Computed values

Formula	Symmetry	System	experiment	Theory	Remark	Result
D03 GaMn3	-	pressure: 4 GPa	GaMn3 (I4/mmm) at ambient pressure: ordered moment = 3 μB (powder, for Mn, neutron diffraction)	BEEF-vdW	-	density of electronic states g(E) within roughly 0.2 eV on either side of the Fermi level 1.073 states/eV per atom; ⟨v_F⟩ 1.456 10⁵ m/s; spin polarization near the Fermi level 47.39 %; largest local magnetic moment (spin contribution) 2.592 μB
Au7Ni2	P-31m	-1.5% uniaxial strain along [1-100], other dimensions held	-	r2SCAN+rVV10+SOC	-	density of electronic states g(E) within roughly 0.2 eV on either side of the Fermi level 0.589 states/eV per atom
Ni2ZrSi2	I4/mmm, tetragonal	under biaxial strain of +1% in the (100) plane	-	DFT-HSE06	-	density of electronic states g(E) within roughly 0.2 eV on either side of the Fermi level 0.369 states/eV per atom; strain energy E_s 2.618 meV/atom; mean biaxial stress (tension positive) 3.007 GPa
CuAg	P4/mmm, tetragonal	+2% axial strain in the [100] direction	-	DFT-r2SCAN	-	density of electronic states g(E) within roughly 0.2 eV on either side of the Fermi level 0.273 states/eV per atom; ⟨v_F⟩ 12.50 10⁵ m/s; strain energy E_s 1.683 meV/atom; σ_uniaxial (tensile > 0) 1.732 GPa
GaAl2Ni3Zr3	Amm2, orthorhombic	-	-	DFT-PBEsol	-	density of electronic states g(E) within roughly 0.2 eV on either side of the Fermi level 0.510 states/eV per atom
Al2PtNiCo3Ti3	Cm, monoclinic	-	-	BEEF-vdW	-	density of electronic states g(E) within roughly 0.2 eV on either side of the Fermi level 0.790 states/eV per atom; spin polarization near the Fermi level 0.08 %; largest local magnetic moment (spin contribution) 0.970 μB
Mo2VHfN4	P3m1, trigonal	under biaxial strain of -1% in the (0001) plane	-	r2SCAN-L	doubtful: the average over energy may be far from the value at the Fermi level itself, and can even change the other way	density of electronic states g(E) within roughly 0.2 eV on either side of the Fermi level 0.456 states/eV per atom
Ga3Zn4CuY2	P-4m2, tetragonal	under biaxial strain of -1% in the (100) plane	-	DFT-PBEsol	doubtful	density of electronic states g(E) within roughly 0.2 eV on either side of the Fermi level 0.333 states/eV per atom
MgPtNiIn	F-43m	at 6 GPa	-	revTPSS	-	density of electronic states g(E) within roughly 0.2 eV on either side of the Fermi level 0.498 states/eV per atom; ⟨v_F⟩ 6.820 10⁵ m/s
L12 PtFe3	Pm-3m, cubic	under biaxial strain of +1% in the (111) plane	unstrained PtFe3 (ordered fcc, Pm-3m): ordered moment = 2.7 μB (for Fe)	r2SCAN+SOC	-	density of electronic states g(E) within roughly 0.2 eV on either side of the Fermi level 0.752 states/eV per atom; largest local magnetic moment (spin contribution) 3.041 μB; highest atom-resolved orbital moment m_L in absolute value 0.083 μB
WGe2	I4/mmm, tetragonal	under biaxial strain of +1.2% in the (110) plane	-	MS-PBEl	-	density of electronic states g(E) within roughly 0.2 eV on either side of the Fermi level 0.286 states/eV per atom; ⟨v_F⟩ 4.556 10⁵ m/s
GaTlSTe	P3m1, trigonal	under biaxial strain of +1% in the (0001) plane	-	DFT (LDA)	-	density of electronic states g(E) within roughly 0.2 eV on either side of the Fermi level 0.102 states/eV per atom
CuGdSi	P63/mmc, hexagonal	ε_biax = -4.5% in the (10-10) plane, all other strains zero	-	DFT-r2SCAN	-	density of electronic states g(E) within roughly 0.2 eV on either side of the Fermi level 0.302 states/eV per atom; spin polarization near the Fermi level 57.43 %; largest local magnetic moment (spin contribution) 6.823 μB
Y3Au2Ag3	P-62m	+1% uniaxial strain along [11-20]	-	MS-PBEl	-	density of electronic states g(E) within roughly 0.2 eV on either side of the Fermi level 0.548 states/eV per atom
MnGe	Pm-3m	-	MnGe (P213): ordered moment = 1.81 μB (for Mn, in a model of a helix of constant moment, at 1.8 K, by neutron diffraction, on a powder)	r2SCAN+SOC	-	density of electronic states g(E) within roughly 0.2 eV on either side of the Fermi level 0.776 states/eV per atom; largest local magnetic moment (spin contribution) 3.918 μB; highest atom-resolved orbital moment m_L in absolute value 0.018 μB
Al5Ni2PtCo2	P4mm, tetragonal	-	-	WC	-	density of electronic states g(E) within roughly 0.2 eV on either side of the Fermi level 0.511 states/eV per atom